When BeZnS₂ [P4̄m2] (-2.4% uniaxial strain along [100]) is calculated with PET-OMAD-S (machine-learned potential), the orientation-averaged phonon thermal conductivity at 300 K is 32.01 W/m-K, the κL perpendicular to c at 300 K is 36.41 W/m-K, the κL,c(300 K) is 23.21 W/m-K and the isotopically pure lattice thermal conductivity κ_pure at 300 K, averaged over x, y and z is 35.74 W/m-K.

We ran WC on K₂PdBr₄ [P4/mmm] (+3% uniaxial strain along [001]) and found that its E_strain is 1.445 meV per atom and its σ (uniaxial, tension positive) is 0.476 GPa.

We ran PBEsol+SOC on IrCu [P6̄m2] and found that its formation energy from the elements is 0.1 eV/atom.

When AlWC₂ [P6̄m2] is calculated with DFT-PBEsol, the formation energy from the elements is 0.2 eV/atom.

We ran PET-OMAD-S (machine-learned potential) on HfZr₂N₃ [I4/mmm] and found that its elastic modulus C44 is 107.0 GPa, its Poisson's ratio from the Hill-averaged bulk and shear moduli is 0.262, its longitudinal sound speed in the polycrystalline material is 6.822 km/s, its speed of sound (shear waves, polycrystal) is 3.877 km/s and its Debye temperature from elastic constants is 566.3 K.

When rhombohedral Al4C3 [R-3m] (at 16 GPa) is calculated with PBEsol on HSE06 bands + spin-orbit coupling, the isotropic average of the electron mobility at T = 300 K is 315.8 cm²/Vs, the μe,ab (300 K) is 386.8 cm²/Vs, the electron mobility along the c axis at 300 K is 173.8 cm²/Vs, the one-third of the trace of the hole mobility tensor at 300 K is 20.91 cm²/Vs, the mobility of holes parallel to the basal plane at T = 300 K is 26.46 cm²/Vs and the hole drift mobility μp (∥ c, T = 300 K) is 9.812 cm²/Vs.

When RbN₃ [P4/mmm] (at 8 GPa) is calculated with DFT-r2SCAN, the average electron effective mass is 0.59 mₑ.

We ran DFT-PBEsol on anatase-type ZrO₂ and found that its elastic modulus C44 is 17.76 GPa, its highest Γ-point phonon frequency of the simulation cell is 779.9 cm⁻¹, its Poisson's ratio from the Hill-averaged bulk and shear moduli is 0.403, its longitudinal sound speed in the polycrystalline material is 6.991 km/s, its speed of sound (shear waves, polycrystal) is 2.815 km/s and its Debye temperature from elastic constants is 391.8 K. Measurements on ZrO2 (phase not stated) find a Poisson's ratio of 0.31 (ceramic, sintered), a longitudinal speed of sound of 7020 m/s, or 7.02 km/s (ceramic, sample density 5.70 g/cm3) and a transverse speed of sound of 3660 m/s (ceramic, sample density 5.70 g/cm3).

We ran HSE06@PBE on ordered Ga₀.₅Al₀.₅N [P4/mmm] and found that its calculated minimum direct energy gap is 3.458 eV.

We ran DFT-PBEsol on NbRh3 [Pm-3m] and found that its volume per atom is 14 Å3/atom. Experiment gives NbRh3 (Pm-3m) a volume of 14.34 Å³/atom (diffraction).

We ran DFT-PBEsol on CuTaW₂ [P4mm] and found that its electronic density of states near the Fermi level (within about 0.2 eV) is 0.437 states/eV per atom, its ⟨vF⟩ is 3.887 10⁵ m/s, its shear modulus (VRH average) is 107.0 GPa, its aggregate Young's modulus Y (VRH) is 281.6 GPa, its elastic modulus C11 is 384.6 GPa and its elastic modulus C12 is 203.9 GPa.

We ran DFT-PBEsol on Cu (-2.4% biaxial strain in the (001) plane, other dimensions held) and found that its average nearest-neighbor distance is 2.460 Å, its minimum first-shell distance around Cu is 2.460 Å and its d_max from Cu to its first coordination shell is 2.490 Å.